DFT results

At the Stillinger-Weber (force field) level, CdHg2Zn2Se5 (cadmium mercury zinc selenide) (R3m) (+2.4% biaxial strain in the (0001) plane) shows a lowest zone-center optical phonon frequency (negative if imaginary) of 29.17 cm^-1.
According to SevenNet-0 (machine-learned potential), YRhSi (yttrium rhodium silicide) (P4/nmm) has a formation enthalpy of -1.0 eV/atom.
At the r²SCAN level, Cu2InGaTe4 (copper indium gallium telluride) (I-42m) (+0.5% biaxial strain in the (001) plane) shows a lowest zone-center optical phonon frequency (negative if imaginary) of 51.57 cm^-1.
At the GGA-PBEsol level, ZnSiSb2 (I-42d) (-0.5% biaxial strain in the (100) plane) (remark: without LO-TO splitting) shows a highest-frequency Γ mode without LO–TO splitting of 340 cm^-1.
At the MS1 level, Rh3MgIn2 intermetallic (P-3m1) shows a formation enthalpy of -0.6 eV/atom.
According to DFT-LDA, AuMnO2 (gold manganese oxide) (C2/m) (remark: not the ground state) has a total magnetic moment per atom of 1.0 μB/atom.
At the GGA-PBEsol level, Mg2HgO3 (magnesium mercury oxide) (R-3m) shows a bulk modulus K of 122 GPa.
At the PBEsol+SOC level, TaCo5 intermetallic (Cmmm) shows a D(E) averaged from about 0.4 eV below to about 0.4 eV above E_F of 1.117 states/eV per atom, a maximum local spin moment of 1.296 μ_B and a magnitude of the largest atomic orbital magnetic moment of 0.064 μ_B.
At the GGA-PBEsol level, Cs2K2BeAs2 (cesium potassium beryllium arsenide) (R-3m) (remark: doubtful) shows an ε(0) of 9.
At the GGA-PBEsol level, Ca2K2PAs (P4mm) shows a lattice constant a of 5.018 Å, a lattice parameter c of 7.495 Å, a mass density of 2.325 g cm⁻³ and an average nearest-neighbor distance of 2.995 Å.
According to BEEF-vdW, AuIn2 (Fm-3m) has a lowest zone-center optical phonon frequency (negative if imaginary) of 97.21 cm^-1.
At the GFN1-xTB (tight binding) level, GeSn6C (P3m1) (remark: without LO-TO splitting) shows a highest-frequency Γ mode without LO–TO splitting of 564 cm^-1.
At the PET-OMat-S (machine-learned potential) level, Ca2RhPt3 intermetallic (R-3m) shows a G_VRH of 63.17 GPa, an E_VRH of 163.0 GPa, an elastic constant C11 of 227.3 GPa, an elastic constant C12 of 90.88 GPa, an elastic constant C13 of 77.21 GPa and an elastic constant C33 of 221.2 GPa.
In experiments on unstrained KNbO3 (R3m), the highest zone-centre phonon is 600 cm⁻¹ (A1(TO) frequency). According to r²SCAN, rhombohedral KNbO3 (R3m) (+0.8% biaxial strain in the (11-20) plane) (remark: without LO-TO splitting) has a highest-frequency Γ mode without LO–TO splitting of 599 cm^-1.
At the SevenNet-l3i5+D3(BJ) (machine-learned potential) level, GeSbS3 (R-3) shows an elastic constant C44 of 12.21 GPa and a Poisson's ratio (Hill) of 0.323.
At the HSE level, ZnK2GeCl6 (R3) (+3% biaxial strain in the (10-10) plane) shows a computed direct band gap of 4.923 eV, an E(ε) − E(0) of 1.978 meV per atom and a half-trace of the in-plane stress tensor (compression negative) of 0.312 GPa.